* B2 NiAl (Pm-3m), -1.6% uniaxial strain along [001]: PBEsol volume 11.7 Å³/atom; vs measured: unstrained NiAl (Pm-3m): volume 11.96 Å³/atom (diffraction)
* tantalum tungsten nitride (TaWN$_2$) (Pmm2, no. 25), -0.75% (001) biaxial strain: MACE-MPA-0 (machine-learned potential) volume 10.2 Å³/atom
* La$_2$SnN$_2$S$_2$ (P$\bar{6}$m2, no. 187), under 3 GPa: revPBE+D3(BJ) volume 19.8 Å³/atom
* Sn3SeTe2 (C2/m), +0.8% uniaxial strain along [010]: r²SCAN volume 30.7 Å³/atom
* sodium lanthanum ruthenium oxide (NaLaRu$_2$O$_6$) (Amm2, no. 38), +3% (001) biaxial strain: MACE-MPA-0 (machine-learned potential) volume 12.4 Å³/atom
* iron lead germanide (Fe$_{21}$Pb$_2$Ge$_6$) (Fm$\bar{3}$m, no. 225): PBE volume 14.0 Å³/atom
* V6Pd7Ga16 (Fm-3m): PBE volume 15.9 Å³/atom
* NbW3S7Se (Pm), -1.5% uniaxial strain along [010]: PBE+D3(BJ) volume 17.7 Å³/atom
* AlAuSb₄O₁₂ (P2/m, no. 10): SevenNet-l3i5 (machine-learned potential) volume 12.5 Å³/atom
* α-germanium monosulfide: rev-vdW-DF2 volume 20.8 Å³/atom; vs measured: volume 20.48 Å³/atom (diffraction)
* Mg3HgSTe3 (Pmm2): PET-OMat-S (machine-learned potential) volume 32.2 Å³/atom
* Ru-Cu-Al compound Ru$_5$Cu$_2$Al$_3$ (P2/m, no. 10), under 5 GPa: PBEsol volume 12.7 Å³/atom
* cubic potassium bismuthide: PET-MAD-S 1.6 (machine-learned potential) volume 39.5 Å³/atom; vs measured: K3Bi (P63/mmc): volume 45.17 Å³/atom (diffraction)
* Ti$_2$CSi (Pmm2, no. 25): MACE-MPA-0 (machine-learned potential) volume 13.4 Å³/atom
* SiO2 (I-4), -0.75% biaxial strain in the (110) plane: PBE volume 16.4 Å³/atom; vs measured: unstrained SiO2 (P3121): volume 12.62 Å³/atom (diffraction)
* indium monotelluride (InTe) (P$\bar{6}$m2, no. 187): PBE+D3(BJ) volume 35.2 Å³/atom; vs measured: InTe (Fm-3m): volume 29.22 Å³/atom (diffraction)
* ScInGa2Al2N6 (Cm), +1% biaxial strain in the (100) plane: MACE-MPA-0 (machine-learned potential) volume 12.6 Å³/atom
* barium tin titanium oxide (Ba$_2$SnTiO$_6$) (Amm2, no. 38): PET-OMat-S (machine-learned potential) volume 14.2 Å³/atom
* HfTiVN3 (I4mm): MACE-MPA-0 (machine-learned potential) volume 10.2 Å³/atom
* strontium manganese arsenide (SrMn$_2$As$_2$) (P$\bar{3}$m1, no. 164): PBEsol (remark: not the ground state) volume 19.6 Å³/atom
* tungsten disulfide (WS$_2$) (P6$_3$/mmc, no. 194), +2.4% (0001) biaxial strain: r2SCAN+D3(BJ)-ATM volume 18.9 Å³/atom; vs measured: unstrained WS2 (P63/mmc): volume 17.68 Å³/atom (diffraction)
* wurtzite indium arsenide: MACE-MPA-0 (machine-learned potential) volume 29.7 Å³/atom; vs measured: InAs (F-43m): volume 27.79 Å³/atom (diffraction)
* PbCaTiZrO$_6$ (F$\bar{4}$3m, no. 216): MACE-MPA-0 (machine-learned potential) volume 13.4 Å³/atom
* cadmium cyanamide (CdCN$_2$) (R$\bar{3}$m, no. 166): optB88-vdW volume 13.6 Å³/atom; vs measured: volume 13.10 Å³/atom (diffraction)
* GeSbSe (Pnna), +0.75% biaxial strain in the (001) plane: PET-OMAD-S+D3(BJ) (machine-learned potential) volume 26.7 Å³/atom
* titanium platinum selenide (TiPtSe$_4$) (P2/m, no. 10), under 8 GPa: PBE+D3(BJ) volume 18.4 Å³/atom
* LaLuAl2O6 (I-42m), +1% biaxial strain in the (001) plane: SevenNet-l3i5 (machine-learned potential) volume 10.7 Å³/atom
* barium zirconium titanium oxide (Ba$_3$ZrTi$_2$O$_9$) (P4mm, no. 99), under 15 GPa: rigid-ion Morse (force field) volume 12.6 Å³/atom
* pretulite (scandium phosphate): PET-MAD-S 1.6 (machine-learned potential) volume 10.5 Å³/atom; vs measured: volume 10.50 Å³/atom (diffraction)
* tantalum vanadium molybdenum oxide (TaVMoO$_8$) (Cm, no. 8), -1% strain applied along the [001] axis: PBEsol volume 13.2 Å³/atom
* Pt$_2$Pd$_4$GeSi$_2$ (Amm2, no. 38), -1.6% strain applied along the [001] axis: SevenNet-l3i5 (machine-learned potential) volume 15.0 Å³/atom
* γ′-TiCo$_3$: PBEsol volume 11.1 Å³/atom; vs measured: volume 11.38 Å³/atom (diffraction)